{"compound": "Au3AgSn3", "space_group": "No. 8", "system": "biaxially strained by -1% in the (100) plane", "method": "SevenNet-l3i5 (machine-learned potential)", "volume [Å³ per atom]": 23}
{"compound": "Bi4Se3", "space_group": "No. 12", "method": "PBEsol", "volume [Å³ per atom]": 30, "experimental value": "Bi4Se3 (R-3m): volume = 30.08 Å³/atom (diffraction)"}
{"compound": "gallium vanadate", "space_group": "No. 63", "system": "-1.5% uniaxial strain parallel to [100]", "method": "r2SCAN", "volume [Å³ per atom]": 11}
{"compound": "MnWCr10", "space_group": "P-1", "method": "HISS", "volume [Å³ per atom]": 11}
{"compound": "Pb2SiGe2", "space_group": "No. 160", "method": "PET-OMat-S (machine-learned potential)", "volume [Å³ per atom]": 30}
{"compound": "RuPt2Ni2Ga5", "space_group": "No. 99", "method": "PBEsol", "volume [Å³ per atom]": 13}
{"compound": "SnI3F", "space_group": "No. 62", "system": "4.5 GPa", "method": "PET-OMat-S+D3(BJ) (machine-learned potential)", "volume [Å³ per atom]": 29}
{"compound": "titanium(III) sulfide", "space_group": "No. 148", "system": "+3% uniaxial strain parallel to [11-20]", "method": "PBEsol", "volume [Å³ per atom]": 17}
{"compound": "TiRuRhAl", "space_group": "No. 216", "method": "PBEsol", "volume [Å³ per atom]": 14}
{"compound": "Zr4NbGa3", "space_group": "No. 139", "method": "PBEsol", "volume [Å³ per atom]": 19}
{"compound": "YHf3N4", "space_group": "No. 194", "method": "PET-OMAD-S (machine-learned potential)", "volume [Å³ per atom]": 12}
{"compound": "WAg", "space_group": "No. 221", "system": "12 GPa", "method": "r2SCAN", "volume [Å³ per atom]": 16}
{"compound": "MoPd3Si5", "space_group": "No. 156", "method": "HSE06", "volume [Å³ per atom]": 16}
{"compound": "C3S8", "space_group": "No. 2", "method": "optPBE-vdW", "volume [Å³ per atom]": 22, "experimental value": "volume = 20.98 Å³/atom (diffraction)"}
{"compound": "MgCd2Zn2O5", "space_group": "No. 22", "method": "r2SCAN", "volume [Å³ per atom]": 14}
{"compound": "Ga3Al5N7P", "space_group": "No. 156", "method": "PBEsol", "volume [Å³ per atom]": 12}
{"compound": "BaPuO3", "space_group": "Pm-3m", "method": "OFR2", "volume [Å³ per atom]": 17, "experimental value": "BaPuO3 (Pnma): volume = 16.84 Å³/atom (diffraction)"}
{"compound": "Mn3Fe2Co2", "space_group": "No. 160", "method": "HSE06", "volume [Å³ per atom]": 10}
{"compound": "AgCd2InS4", "space_group": "No. 121", "method": "PET-MAD-S 1.6+D3(BJ) (machine-learned potential)", "volume [Å³ per atom]": 25}
{"compound": "Fe3Al", "space_group": "I4/mmm", "system": "-1% biaxial strain in the (001) plane", "method": "SevenNet-l3i5 (machine-learned potential)", "volume [Å³ per atom]": 12}
{"compound": "Y4Ir7Pb6", "space_group": "No. 229", "system": "+1% uniaxial strain parallel to [001]", "method": "PET-MAD-S 1.6 (machine-learned potential)", "volume [Å³ per atom]": 21}
{"compound": "Sc4SSe5", "space_group": "C2/m", "system": "+1.6% uniaxial strain along [100]", "method": "PBEsol", "volume [Å³ per atom]": 23}
{"compound": "La2Pt3Hg3", "space_group": "No. 38", "method": "PBEsol", "volume [Å³ per atom]": 22}
{"compound": "Cr2Te2BrI", "space_group": "No. 25", "system": "ferromagnetic (110) sheets with alternating magnetization", "method": "r²SCAN+rVV10", "volume [Å³ per atom]": 28}